## tetragonal Ba4HfSnNb2O12 [P4/mmm]
MACE-MPA-0 (machine-learned potential) results
E_form: -2.91 eV per atom

## double perovskite Ba2CaTeO6, at 6 GPa
DFT-PBEsol results
remark: without LO-TO splitting
ω_max(Γ): 776 cm^-1
measured: Ba2CaTeO6 (Fm-3m) at ambient pressure: highest zone-centre phonon = 748 cm⁻¹ (powder, Raman)